DFT results

Ti substituting for Sc in Sc2C3N6 (space group R-3c) (1 in 8) was studied in r2SCAN, where its net magnetic moment of the simulation cell (spin only) equals 1 Bohr magnetons.
Within LDA, a freestanding sheet of Hf$_{3}$SSe$_{2}$Te$_{3}$ (space group No. 146) (2L) is found to have a work function Φ of 5.02 eV.
Ti$_{2}$Nb$_{5}$Mo (space group No. 139) was studied in HSE06, where its ΔH$_{f}$ equals 0.03 eV per atom.
A neutral vacancy on the potassium sublattice in Cs$_{2}$K$_{2}$HgAs$_{2}$ (space group No. 166) (28 atoms per supercell) was studied in MS-B86bl, where its net magnetic moment of the simulation cell (spin only) equals 1 Bohr magnetons and its maximum local spin moment equals 0.084 Bohr magnetons.
Tin substituting for bismuth (site 2 of 2) in SrBi$_{2}$ZrO$_{6}$ (space group No. 146) (on 1 of 8 sublattice sites) was studied in r2SCAN, where its net magnetic moment of the simulation cell (spin only) equals 1 Bohr magnetons and its maximum local spin moment equals 0.181 Bohr magnetons.
Within HISS, a neutral vacancy on the tellurium sublattice in a sheet of WSTe (48 atoms per supercell) (remark: doubtful) is found to have an electron affinity χ of 4.78 eV.
Within PBEsol, gallium substituting for magnesium in wolframite-type MgMoO$_{4}$ (on 1 of 4 sublattice sites) (remark: doubtful: the moment doesn't fit the electron count, so bands are partly filled on this k-mesh) is found to have a net magnetic moment of the simulation cell (spin only) of 0.703 Bohr magnetons and a maximum local spin moment of 0.219 Bohr magnetons.
SrLaPd$_{2}$As$_{2}$ (space group No. 44) was studied in HSE06 (remark: doubtful), where its energy relative to the composition-weighted average of LaPdAs and SrPdAs in their P63/mmc forms equals -6.667 meV atom⁻¹.
Within r2SCAN+rVV10, a sheet of Ta2WMoO11 (space group R3m) (1 layer) is found to have an avg. NN distance r$_{NN}$ of 1.806 Å, an out-of-plane distance between the outermost atoms of 9.114 Å and a unit cell dimension a of 5.670 Å.
Ti substituting for Ba in BaZrO3 (space group I4/mcm) (1 in 6) was studied in HSE03, where its calculated largest energy gap near the Fermi level equals 2.723 eV, its calculated highest occupied to lowest unoccupied eigenvalue gap equals 1.464 eV, its net magnetic moment of the simulation cell (spin only) equals 2 Bohr magnetons and its maximum local spin moment equals 1.388 Bohr magnetons. When undoped BaZrO3 (cubic perovskite, Pm-3m) is measured, the band gap is 4.74 eV (UV-visible transmittance).
Within MS1, the (100) surface of MgSnN$_{2}$ (space group No. 33) (11.8 Å thin film) (remark: doubtful: it includes the strain energy of another functional's geometry) is found to have a surface energy σ of 1.71 J/m2.
Within HSE06, the (100) surface of Y$_{5}$SiSe$_{4}$ (space group No. 87) (13.6 Å thin film) is found to have a work function Φ of 2.53 eV.
Within r2SCAN, arsenic substituting for palladium in A15 V$_{3}$Pd (on 1 of 8 sublattice sites) is found to have a substitution energy E$_{sub}$ of -1.73 eV.
Within MS-PBEl, Si substituting for Ge (next to 6 Os and 3 Sc) in ScOsGe (space group P-62m) (1 in 9) (remark: doubtful: it includes the strain energy of another functional's geometry) is found to have a substitution energy E$_{sub}$ of -0.96 eV.
Cobalt substituting for zinc in chalcopyrite ZnGeP$_{2}$ (on 1 of 8 sublattice sites) was studied in r2SCAN, where its net magnetic moment of the simulation cell (spin only) equals 3 Bohr magnetons and its maximum local spin moment equals 2.103 Bohr magnetons.
Within PBEsol+D3(BJ), Ba$_{2}$CuAg$_{3}$O$_{4}$ (space group No. 12) is found to have an atomic volume of 16.9 Å³ per atom.
Substitutional Zn on the Ag site (site 1 of 2) in Ag2 Be1 Se4 Si1 (space group I-4) (1 in 10) was studied in BEEF-vdW, where its calculated largest energy gap near the Fermi level equals 1.339 eV and its calculated highest occupied to lowest unoccupied eigenvalue gap equals 0.000 eV.
Mg$_{2}$GaBiN$_{4}$ (space group No. 26) was studied in GLLB-SC, where its hole conductivity effective mass (directional harmonic mean) equals 0.842 m₀.
Within optPBE-vdW, Ti$_{2}$V$_{2}$Cr (space group No. 69) is found to have a N(E) within ~0.4 eV of E$_{F}$ of 1.560 states/eV per atom.
The (100) surface of ordered Mg$_{2}$In$_{2.5}$Ga$_{0.5}$ (space group No. 2) (10.2 Å thin film) was studied in r2SCAN, where its work function Φ equals 3.82 eV.
The (101) surface of W$_{5}$RuPt$_{4}$ (space group No. 123) (10.8 Å thin film) was studied in PET-OMAD-S (machine-learned potential), where its surface energy σ equals 3.05 J/m2.
Within PBEsol, a (100) thin film of ZrRh$_{2}$ (ca. 11 Å thick, outermost rhodium exchanged for ruthenium) is found to have a work function Φ of 4.00 eV.
The (100) surface of Y$_{5}$SnS$_{4}$ (space group No. 87) (13.3 Å thin film) was studied in PBEsol, where its work function Φ equals 2.96 eV.
Cd substituting for Cr (8-fold site) in Cr4VTe8 (space group P-3m1) (1 in 8) was studied in r2SCAN, where its substitution energy E$_{sub}$ equals 0.50 eV.
Within PBEsol, a neutral cerium antisite on the aluminum site in CeIrAlH$_{2}$ (space group No. 194) (vs. pure elements, 30 atoms/cell) is found to have an E$_{f}$ of 1.60 eV.
Nb2Mo3Si10 (space group Fmmm) was studied in PBEsol, where its atomic volume equals 13.7 Å³ per atom.
A neutral selenium antisite on the antimony site (site 1 of 2) in K$_{2}$Sb$_{2}$SeTe$_{3}$ (space group No. 1) (vs. pure elements, 32 atoms/cell) was studied in r2SCAN+rVV10, where its E$_{f}$ equals 1.28 eV.
MnNb$_{5}$Ge$_{2}$ (space group No. 115) was studied in PET-OMat-S (machine-learned potential), where its atomic volume equals 16.3 Å³ per atom.
Within LDA, the (11$\bar{2}$0) surface of SrPtAl$_{2}$ (space group No. 166) (10.8 Å thin film) is found to have a work function Φ of 3.39 eV.
Within optB86b-vdW, TiSSe (space group No. 36) is found to have a N(E) within ~0.4 eV of E$_{F}$ of 0.353 states/eV per atom.
Lanthanum substituting for calcium (12-fold site) in Ca$_{3}$Pd$_{9}$B$_{2}$Ge (space group No. 147) (on 1 of 9 sublattice sites) was studied in PBEsol, where its substitution energy E$_{sub}$ equals -0.34 eV.
Chromium substituting for molybdenum (15-fold site) in Mo$_{3}$NiB$_{3}$ (space group No. 63) (on 1 of 18 sublattice sites) was studied in PBEsol, where its N(E) within ~0.4 eV of E$_{F}$ equals 0.409 states/eV per atom.